In experiments on unstrained CdSe (P63mc), the band gap is 1.73 eV (bulk). When hexagonal CdSe (ε_[0001] = -2%, uniaxial) is calculated with WC, the computed direct band gap is 0.529 eV.
As measured, Li2Ga (Cmcm) has a volume of 15.83 Å³/atom (diffraction). We ran r2SCAN meta-GGA on hexagonal Li$_2$Ga (P6$_3$/mmc) and found that its cell volume per atom is 16.1 Å³ per atom.
When rhombohedral GdB$_3$C$_3$ (R3m) is calculated with DFT (PBEsol) (remark: doubtful), the max. atomic spin moment m$_s$ is 6.782 μ_B.
We ran DFT (PBEsol) on monoclinic ZrO2 (P21/c) and found that its energy relative to the fluorite phase is -47.93 meV per atom.
When tetragonal SrHg$_2$Si$_2$ (I4/mmm) is calculated with PET-OMat-S (machine-learned potential), the cell volume per atom is 23.6 Å³ per atom.
When hexagonal Ta$_2$Hf$_2$CN$_3$ (P$\bar{6}$m2) is calculated with r2SCAN meta-GGA (remark: doubtful: it includes the strain energy of another functional's geometry), the E$_{form}$ is -1.33 eV per atom.
We ran DFT (PBE) on trigonal Si$_3$Ge$_2$Sn (P3m1) (ε_[0001] = +1%, uniaxial) and found that its cell volume per atom is 24.0 Å³ per atom.
We ran DFT (PBEsol) on NbMoN2 (P-3m1) and found that its density of states within about 0.2 eV of the Fermi energy is 0.390 states/eV per atom and its average v$_F$ is 6.155 10⁵ m/s.
In experiments on Ge (Fd-3m), the volume is 22.63 Å³/atom (298 K, diffraction). We ran MACE-MPA-0 (machine-learned potential) on Ge (P63/mmc) and found that its cell volume per atom is 19.6 Å³ per atom.
When orthorhombic CoNiRuSi$_6$ (Imm2) is calculated with r2SCAN meta-GGA (remark: doubtful: it includes the strain energy of another functional's geometry), the E$_{form}$ is -0.38 eV per atom.
When hexagonal ordered W$_{0.5}$Mo$_{0.5}$Se$_2$ (P$\bar{6}$m2) is calculated with rev-vdW-DF2, the a-axis lattice constant is 3.302 Å, the lattice constant c is 13.06 Å, the ρ is 8.020 g/cc, the mean nearest-neighbour distance is 2.543 Å, the shortest Se–neighbor distance in the first coordination shell is 2.539 Å and the maximum distance from Se to its first-shell neighbors is 2.546 Å.
We ran DFT (PBEsol) on orthorhombic Zr$_2$RhGa (Pmmm) and found that its cell volume per atom is 17.5 Å³ per atom.
When tetragonal ordered SrZr$_{0.5}$Hf$_{0.5}$O$_3$ (P4/mmm) is calculated with DFT (PBE), the a-axis lattice constant is 4.156 Å, the lattice constant c is 8.315 Å, the ρ is 6.253 g/cc, the mean nearest-neighbour distance is 2.245 Å and the shortest distance between zirconium and a neighbouring atom is 2.078 Å.
We ran RPBE on tetragonal Sr$_2$PtTeO$_6$ (I4/m) (remark: doubtful: the gap is so narrow that the bands may be crossed or inverted) and found that its computed VBM–CBM gap is 0.13 eV.
We ran DFT (PBE) on cubic K$_2$MoCl$_6$ (Fm$\bar{3}$m) (+2.25% (111) biaxial strain) and found that its magnetic moment per atom is 0.22 μB/atom.
We ran PBE+U on orthorhombic Mn$_2$SbPO$_6$ (Cmcm) and found that its magnetic moment per atom is 0.00 μB/atom.
When cubic Be$_5$Pd (F$\bar{4}$3m) (+1% (110) biaxial strain) is calculated with DFT-LDA, the computed VBM–CBM gap is 0.00 eV.
We ran GLLB-SC on tetragonal ordered ZnS$_{0.5}$Se$_{0.5}$ (P$\bar{4}$m2) (+1% (001) biaxial strain) and found that its computed VBM–CBM gap is 2.62 eV.
When cubic ordered Sn$_{0.125}$Si$_{0.875}$ (P$\bar{4}$3m) (-1% (001) biaxial strain) is calculated with DFT (PBE) (remark: without LO-TO splitting), the ω$_{max}$(Γ) is 478 cm^-1.
In the lab, ZnS (P63mc) shows a volume of 19.81 Å³/atom (4-layer polytype, diffraction). We ran rSCAN on 4H-ZnS (P6$_3$mc) and found that its cell volume per atom is 19.5 Å³ per atom.
We ran HSE06@PBE on rhombohedral LiSbO$_3$ (R$\bar{3}$) (fixed LiBiO$_3$ cell) and found that its computed VBM–CBM gap is 3.85 eV.
When Cu4InGa3O8 (P-3m1) (+2.25% shear strain between [11-20] and [0001]) is calculated with DFT (PBEsol), the average electron effective mass is 0.54 mₑ.
We ran MACE-MPA-0 (machine-learned potential) on trigonal InVCSn (P3m1) (under 0.5 GPa pressure) and found that its cell volume per atom is 19.6 Å³ per atom.
When monoclinic Pb$_6$SeTe$_5$ (P2/m) (+4.5% shear, axes [100] and [001]) is calculated with DFT (PBEsol), the elastic strain energy is 9.685 meV per atom and the shear stress is 2.167 GPa.
We ran PET-OMAD-S+D3(BJ) (machine-learned potential) on SnPtS4 (P-3m1) (+0.75% biaxial strain in the (0001) plane) (remark: doubtful: it relaxed to a cell whose proportions differ from the given one's by over 8%) and found that its cell volume per atom is 18.3 Å³ per atom.
We ran r2SCAN meta-GGA on orthorhombic VW$_3$ (Cmmm) and found that its a-axis lattice constant is 3.127 Å, its lattice parameter b is 4.463 Å, its lattice constant c is 8.750 Å, its ρ is 16.38 g/cc, its mean nearest-neighbour distance is 2.663 Å and its shortest W–neighbor distance in the first coordination shell is 2.642 Å.
When tetragonal LaAuAl$_3$ (I4mm) is calculated with DFT (PBE), the density of states within about 0.2 eV of the Fermi energy is 0.265 states/eV per atom, the ħω_p (directional average) is 4.009 eV, the in-plane Drude plasma frequency is 4.120 eV, the free-carrier plasma energy in the c direction is 3.778 eV, the directionally averaged resistivity–mean free path product is 22.27 10⁻¹⁶ Ω m² and the basal-plane ρλ is 21.69 10⁻¹⁶ Ω m².
When TiCoAgAl (P4mm) (-2.4% biaxial strain in the (001) plane) is calculated with WC, the cell volume per atom is 14.0 Å³ per atom.
When tetragonal NaBi (P4/mmm) is calculated with DFT (PBEsol), the cell volume per atom is 27.8 Å³ per atom.
When MnCoPd3Cu3 (P-4m2) is calculated with SevenNet-l3i5 (machine-learned potential), the Voigt–Reuss–Hill shear modulus is 44.78 GPa, the aggregate Young's modulus Y (VRH) is 121.8 GPa, the C$_{11}$ is 180.0 GPa, the C$_{12}$ is 127.1 GPa, the C$_{13}$ is 127.2 GPa and the C$_{33}$ is 186.4 GPa.
When rock-salt SrS (Fm-3m) (at 1.5 GPa) is calculated with DFT (PBEsol), the average electron effective mass is 0.39 mₑ.
Experiment gives Si0.5Ge0.5 (alloy, amorphous) an optical gap of 1.43 eV (film, hydrogenated a-Si,Ge:H, about 50 at.% Ge, magnetron sputtered, Tauc plot). We ran HSE06 hybrid DFT on wurtzite Si$_{0.5}$Ge$_{0.5}$ (ε = +2.4% along [11$\bar{2}$0], all other strain components zero) and found that its computed VBM–CBM gap is 0.76 eV.